First-principles data

According to GGA-PBEsol, substitutional Cl (Cl_Ge) (site 2 of 2) in 4H-Ge (substituted fraction x = 1/72) has a calculated HOMO-LUMO energy gap ΔEHL of 0.000 eV.
At the r²SCAN level, a Sb-on-Te substitution (Sb_Te) (site 2 of 3) in SnSiTe3 in P-1, #2 (substituted fraction x = 1/18) shows a calculated HOMO-LUMO energy gap ΔEHL of 0.000 eV.
At the GGA-PBEsol level, the neutral F vacancy (V_F) in PbCo2F6 in P-31m, #162 (supercell size: 27 atoms) (remark: doubtful: two programs disagree under PBEsol) shows a calculated HOMO-LUMO energy gap ΔEHL of 0.049 eV.
At the DD-r2SCANH level, Pb substituting for Al in LiCd2AlSe4 in I-4 (1 in 5) shows a calculated HOMO-LUMO energy gap ΔEHL of 1.055 eV, a net spin magnetisation per cell of 1 μ_B and a largest on-site spin moment of 0.154 μ_B.
Measurements on undoped InTe (tetragonal TlSe-type, I4/mcm) find a band gap of 0.4 eV (77 K, scanning tunnelling spectroscopy). According to HSE, an I-on-Te substitution (I_Te) in tetragonal InTe in I4/mcm, #140 (substituted fraction x = 1/16) (remark: doubtful) has a calculated HOMO-LUMO energy gap ΔEHL of 0.000 eV and a calculated maximum gap around the Fermi energy of 0.201 eV.
According to HSE, a neutral Cu interstitial in Li2MoOF5 in Cm (27-atom cell) has a calculated HOMO-LUMO energy gap ΔEHL of 0.880 eV, a net spin magnetisation per cell of 4 μ_B and a largest on-site spin moment of 1.107 μ_B.
According to BLYP, Mg2SiGeO6 in P1, #1 has a calculated HOMO-LUMO energy gap ΔEHL of 0.762 eV.
According to HSE, a neutral F vacancy (6-fold site) in Fr3LuF6 in I4/m (30-atom cell) has a calculated HOMO-LUMO energy gap ΔEHL of 0.000 eV.
At the GGA-PBEsol level, a neutral O vacancy in YO in R-3m (28-atom cell) shows a calculated HOMO-LUMO energy gap ΔEHL of 0.000 eV.
At the HSE level, a neutral Ni self-interstitial (Ni_i) in alpha-K3NiO2 (supercell size: 24 atoms) shows a calculated HOMO-LUMO energy gap ΔEHL of 1.682 eV, a net spin magnetisation per cell of 4 μ_B and a largest on-site spin moment of 0.929 μ_B.
At the HSE level, a neutral Sn-on-S antisite (Sn_S) in PbSnSSe in P2/m, #10 (supercell size: 32 atoms) shows a calculated HOMO-LUMO energy gap ΔEHL of 0.000 eV.
According to GGA-PBEsol, a neutral Te vacancy (site 4 of 4) in Cu3Ga3Se2Te4 in Cc (24-atom cell) has a calculated HOMO-LUMO energy gap ΔEHL of 0.157 eV.